Calculated properties

Cr₃N (space group P6₃22), -4.5% biaxial strain in the (0001) plane / WC / density of states within about 0.2 eV of the Fermi level: 0.912 states/eV per atom
GaZrSc₂O (space group P4/mmm) / PBEsol / density of states within about 0.2 eV of the Fermi level: 0.687 states/eV per atom / shear modulus (Hill average): 60.68 GPa / Young's modulus (Hill average): 156.9 GPa / elastic constant C11: 226.2 GPa / elastic constant C12: 86.89 GPa / elastic constant C13: 71.65 GPa
CdKPO₄ (space group I4̄) / optB88-vdW (remark: doubtful) / hole mass (harmonic mean over directions): 5.464 m_e
VLiF₆ (space group C2/m), +1.2% uniaxial strain along [001] / HSE06 / calculated band gap: 4.95 eV
RbAgZnS2 (space group C2/c) / PBEsol / bulk modulus: 46 GPa
AlNaSe₂ (space group C2/c), +1.6% biaxial strain in the (001) plane / r2SCAN-L / volume: 25.1 Å³ per atom
ZrTi2AgN (space group P4/mmm), -1% uniaxial strain along [110] / MGGAC / density of states within about 0.2 eV of the Fermi level: 0.786 states/eV per atom
CsLiSe (space group P4/nmm) / HISS / calculated band gap: 3.67 eV
BiCsF₄ (space group P4/mmm) / LDA / formation energy: -2.87 eV per atom
CrHfN (space group P4/nmm) / HSE06 / volume: 11.7 Å³ per atom
YAlSi (space group P4/nmm) / PBEsol / density of states within about 0.2 eV of the Fermi level: 0.481 states/eV per atom / Drude plasma energy (mean over directions): 3.823 eV / Drude plasma energy (in the basal plane): 3.683 eV / Drude plasma energy (along c): 4.087 eV / resistivity times mean free path, ρλ (mean over directions): 16.13 10⁻¹⁶ Ω m² / resistivity times mean free path, ρλ (in the basal plane): 17.24 10⁻¹⁶ Ω m²
Cu3N (space group Pm-3m) / LDA (remark: without LO-TO splitting) / highest zone-center phonon frequency: 710 cm⁻¹ [observed: Cu3N (cubic anti-ReO3, Pm-3m): highest zone-centre phonon = 629.1 cm⁻¹ (film, FTIR reflectivity and transmissivity)]
Na2CaSnBr6 (space group R3) / revM11 / calculated smallest direct gap: 8.719 eV
VWTa₄ (space group P4/mmm) / PBEsol / resistivity at 300 K: 17.2 μΩ cm
HgAg₂GeTe₄ (space group I4̄2m), +1.5% biaxial strain in the (100) plane, other dimensions held / LAK / calculated band gap: 0.00 eV
ZnBa₃N₂O (space group P4/mmm) / LDA / formation energy: -1.51 eV per atom
Hg₂BeSe₃ (space group Cmc2₁) / MACE-MPA-0+D3(BJ) (machine-learned potential) / shear modulus (Hill average): 18.36 GPa / Young's modulus (Hill average): 49.99 GPa / highest zone-centre vibration of the computed cell: 480.6 cm⁻¹ / Poisson's ratio (Hill average): 0.361 / longitudinal speed of sound in a polycrystal: 3.390 km/s / transverse speed of sound in a polycrystal: 1.580 km/s
AlSbO4 (space group Cmcm) / r2SCAN / volume: 11.5 Å³ per atom
MgCdZnSe3 (space group P3m1) / r2SCANh / calculated smallest direct gap: 2.167 eV
Ir3Zn (space group Cmmm) / r2SCAN / lattice constant a: 5.396 Å / lattice constant b: 7.676 Å / lattice constant c: 2.713 Å / density: 18.97 g/cm³ / mean distance to the nearest neighbour: 2.698 Å
ZnHgTe₂ (space group P4̄m2), +1.5% biaxial strain in the (001) plane / HSE06 / calculated smallest direct gap: 0.895 eV
HgBe3S3Se (space group R3m) / PET-MAD-S 1.6+D3(BJ) (machine-learned potential) / volume: 17.3 Å³ per atom
chalcopyrite CuGaTe2 (space group I-42d), +1.5% uniaxial strain along [001], other dimensions held / HSE06 / mean distance to the nearest neighbour: 2.621 Å / shortest distance from Te to its first shell of neighbours: 2.609 Å / longest distance from Te to its first shell of neighbours: 2.654 Å
Mg₄CsAs₃ (space group P4/mmm) / vdW-DF3-opt1 / calculated band gap: 1.17 eV